Formula & Symmetry & Functional & Result & observed \\
\hline
thortveitite-type Sc$_{2}$Si$_{2}$O$_{7}$ & - & r²SCAN & ion-clamped dielectric constant 3.33 & - \\
pyrochlore Ho$_{2}$Zr$_{2}$O$_{7}$ & - & r²SCAN & ion-clamped dielectric constant 4.40; min. optical phonon freq. (Γ point) 35 1/cm; highest zone-centre vibrational frequency including the LO shift 783 1/cm; mean polar phonon frequency 108 1/cm & - \\
CaNbO$_{3}$(OH) & Pca2$_{1}$, No. 29 & r²SCAN & ion-clamped dielectric constant 4.11; min. optical phonon freq. (Γ point) 58 1/cm; highest zone-centre vibrational frequency including the LO shift 3369 1/cm; mean polar phonon frequency 169 1/cm & - \\
RbTaB2O6 & Pmn21 & r²SCAN & ion-clamped dielectric constant 3.09; min. optical phonon freq. (Γ point) -9 1/cm; highest zone-centre vibrational frequency including the LO shift 1539 1/cm; ionic contribution to the static dielectric constant 8.6 & - \\
Li$_{4}$SrGe$_{2}$O$_{7}$ & Cc, No. 9 & r²SCAN & ion-clamped dielectric constant 2.94; min. optical phonon freq. (Γ point) 73 1/cm; highest zone-centre vibrational frequency including the LO shift 834 1/cm; mean polar phonon frequency 151 1/cm & - \\
NaCaVO$_{4}$ & Cmcm, No. 63 & r²SCAN & ion-clamped dielectric constant 3.15; min. optical phonon freq. (Γ point) 60 1/cm; highest zone-centre vibrational frequency including the LO shift 960 1/cm; lowest polar transverse optical phonon frequency ω$_{TO}$ 60 1/cm; zero-frequency birefringence 2.29 & - \\
KAcO$_{2}$ & P6$_{3}$/mmc, No. 194 & PBEsol & ion-clamped dielectric constant 3.66; min. optical phonon freq. (Γ point) 24 1/cm; highest zone-centre vibrational frequency including the LO shift 452 1/cm; K vibrational wavenumber (in phase with its own images) 116 1/cm & - \\
Pd$_{2}$TiTe$_{2}$ & P-4m2, No. 115 & PBEsol & ion-clamped dielectric constant 22.22; min. optical phonon freq. (Γ point) 73 1/cm; highest zone-centre vibrational frequency including the LO shift 253 1/cm; mean Born dynamical charge on Pd -1.94 e; largest principal refractive index 4.85 & - \\
BiSeCl & Pnma, No. 62 & r²SCAN & ion-clamped dielectric constant 8.02 & - \\
cubic Na3PSe4 & I-43m & r²SCAN & ion-clamped dielectric constant 4.82 & - \\
NaRaP & P63/mmc & r²SCAN & ion-clamped dielectric constant 7.57 & - \\
NaAcO$_{2}$ & I4$_{1}$/amd, No. 141 & r²SCAN & ion-clamped dielectric constant 3.49; minimum optical vibrational frequency 73 1/cm; highest zone-centre vibrational frequency including the LO shift 534 1/cm; Na vibrational wavenumber (in phase with its own images) 168 1/cm & - \\
NaICl4 & I4/mcm & r²SCAN & ion-clamped dielectric constant 3.92; minimum optical vibrational frequency 55 1/cm; highest zone-centre vibrational frequency including the LO shift 306 1/cm; Na vibrational wavenumber (in phase with its own images) 101 1/cm & - \\
Sr$_{3}$As$_{10}$P$_{4}$ & P2$_{1}$/c, No. 14 & r²SCAN & ion-clamped dielectric constant 9.08 & - \\
orthorhombic KBF$_{4}$ & - & r²SCAN & ion-clamped dielectric constant 1.85 & - \\
Li$_{2}$Pb$_{2}$Te$_{3}$ & R-3m, No. 166 & r²SCAN & ion-clamped dielectric constant 12.53; min. optical phonon freq. (Γ point) 23 1/cm; highest zone-centre vibrational frequency including the LO shift 340 1/cm; mean polar phonon frequency 29 1/cm & - \\
NaSnP & R3m & r²SCAN & ion-clamped dielectric constant 9.00; min. optical phonon freq. (Γ point) 86 1/cm; highest zone-centre vibrational frequency including the LO shift 325 1/cm; Na vibrational wavenumber (in phase with its own images) 119 1/cm & - \\
Zn$_{4}$TeS$_{3}$ & I-42m, No. 121 & r²SCAN & ion-clamped dielectric constant 6.10; min. optical phonon freq. (Γ point) 79 1/cm; highest zone-centre vibrational frequency including the LO shift 327 1/cm; polar coupling factor 1/ε(∞) − 1/ε(0) 0.0570 & - \\
Ag$_{2}$PbBr$_{4}$ & I4/mmm, No. 139 & r²SCAN & ion-clamped dielectric constant 5.27; minimum optical vibrational frequency 23 1/cm; highest zone-centre vibrational frequency including the LO shift 153 1/cm; Ag vibrational wavenumber (in phase with its own images) 50 1/cm & - \\
HgPt$_{4}$S$_{5}$ & C2/c, No. 15 & r²SCAN & ion-clamped dielectric constant 11.83 & - \\
Ba2CeTiO6 & C2/m & r²SCAN & ion-clamped dielectric constant 5.37; minimum optical vibrational frequency 16 1/cm; highest zone-centre vibrational frequency including the LO shift 754 1/cm; largest principal refractive index 2.32; largest principal Born effective charge of Ti 6.87 e & - \\
K$_{3}$OCl & Pnma, No. 62 & r²SCAN & ion-clamped dielectric constant 2.58 & - \\
PbI$_{2}$ & P2$_{1}$/m, No. 11 & r²SCAN & ion-clamped dielectric constant 6.23 & PbI2 (P-3m1): electronic permittivity = 7.2 (single crystal, in the basal plane, 300 K, spectroscopic ellipsometry) \\
Na$_{2}$ZrO$_{3}$ & C2/m, No. 12 & r²SCAN & ion-clamped dielectric constant 3.38 & - \\
Pb(N$_{3}$)Br & Pnma, No. 62 & r²SCAN & ion-clamped dielectric constant 5.20 & - \\
Cs$_{5}$Pb$_{3}$F$_{11}$ & Ima2, No. 46 & r²SCAN & ion-clamped dielectric constant 2.57; min. optical phonon freq. (Γ point) 16 1/cm; highest zone-centre vibrational frequency including the LO shift 408 1/cm; mean polar phonon frequency 79 1/cm & - \\
ZrOF2·2H2O & Pnnm & r²SCAN & ion-clamped dielectric constant 2.71 & - \\
SrMg$_{2}$As$_{2}$ & P-3m1, No. 164 & r²SCAN & ion-clamped dielectric constant 7.44 & - \\
SrAl$_{2}$Se$_{4}$ & Cccm, No. 66 & r²SCAN & ion-clamped dielectric constant 4.89; min. optical phonon freq. (Γ point) 49 1/cm; highest zone-centre vibrational frequency including the LO shift 436 1/cm; polar coupling factor 1/ε(∞) − 1/ε(0) 0.0912 & - \\
Cs$_{2}$CdGe$_{4}$ & Imm2, No. 44 & r²SCAN & ion-clamped dielectric constant 6.17 & - \\
K2NaBF6 & Fm-3m & HSE06 & ion-clamped dielectric constant 2.01; min. optical phonon freq. (Γ point) 110 1/cm; highest zone-centre vibrational frequency including the LO shift 708 1/cm; polar coupling factor 1/ε(∞) − 1/ε(0) 0.432 & - \\
RaSrHf$_{2}$O$_{6}$ & Cmmm, No. 65 & r²SCAN & ion-clamped dielectric constant 4.25; min. optical phonon freq. (Γ point) 44 1/cm; highest zone-centre vibrational frequency including the LO shift 820 1/cm; mean polar phonon frequency 134 1/cm & - \\